| crystal | space group | case | method | remark | result | measured |
|---|---|---|---|---|---|---|
| TaSiC2 | R3m | neutral Ta-on-Si antisite, 28-atom cell, from the pure elements | MACE-MPA-0 (machine-learned potential) | - | defect formation enthalpy ΔHf -0.12 eV | - |
| orthorhombic SrSnO3 | Pnma | - | HSE06 hybrid DFT | - | mean atomic volume 13.2 Å³/atom | volume 13.07 Å³/atom (diffraction) |
| SrMg2P2O8 | P-3 | (10-11) surface, 7.8 Å film | rMS-RPBEl | doubtful: it includes the strain energy of another functional's geometry | surface energy σ 0.35 J m⁻² | - |
| (100) tetragonal Na2ZnSiSe4 surface | I-4 | 6.7 Å slab | HISS | - | E_vac − E_VBM 6.54 eV | - |
| (001) orthorhombic YNiGe2 surface | Cmcm | 8.3 Å slab | r2SCAN meta-GGA | - | average DOS within approximately ±0.2 eV of the Fermi level 0.420 states/eV per atom | - |
| monoclinic KPO2H2 | C2/c | neutral H vacancy, periodic cell with 24 atoms | DFT-LDA | - | total magnetization of the cell 1 Bohr magnetons | - |
| tetragonal CoNi4Cu | P4/mmm | - | EAM (force field) | - | bulk modulus B0 169 GPa | - |
| (001) monoclinic Co2PtNi8 surface | C2/m | 10.7 Å slab | HSE06 hybrid DFT | - | work function 3.98 eV | - |
| Ta2NbP3 | R32 | - | PET-OMAD-S (machine-learned potential) | - | mean atomic volume 15.5 Å³/atom | - |
| trigonal Ni2SbTe3 | P-3m1 | Mn substitutional on Ni (next to 6 Te), 1 in every 12 substituted | HSE06 hybrid DFT | doubtful: the cells may be in different spin or electronic states, so their differences needn't come from the stated change | energy of substitution -0.46 eV | - |
| (101) tetragonal scheelite bismuth orthovanadate surface | - | 9.3 Å slab | r²SCAN+D3(BJ)-ATM | - | surface energy σ 0.55 J m⁻² | - |
| (100) tetragonal RbMgBi surface | P4/nmm | 9.9 Å slab | SevenNet-0 (machine-learned potential) | - | surface energy σ 0.30 J m⁻² | - |
| trigonal ordered Cd0.5Zn0.5S0.5Se0.5 | P3m1 | - | PBEsol0 | - | calculated widest DOS gap near the Fermi level EF 2.300 eV; calculated HOMO-LUMO gap 2.300 eV | Cd0.5Zn0.5S0.5Se0.5 (wurtzite, P63mc): band gap 2.45 eV (film, 300 K, optical transmission) |
| (110) tetragonal MnIr4 surface | I4/m | 8.5 Å slab | r2SCAN meta-GGA | not the ground state | average DOS within approximately ±0.2 eV of the Fermi level 0.848 states/eV per atom; near-EF spin polarization 9.81 %; maximum local spin moment 3.697 Bohr magnetons | - |
| tetragonal magnesium acetylide | P42/mnm | Co substitutional on Mg, 1 in every 16 substituted | r²SCAN+rVV10 | - | energy of substitution 2.36 eV | - |
| ZrNb2C2 | Immm | (100) surface, 8.1 Å film | r²SCAN+SOC | - | surface energy σ 3.27 J m⁻² | - |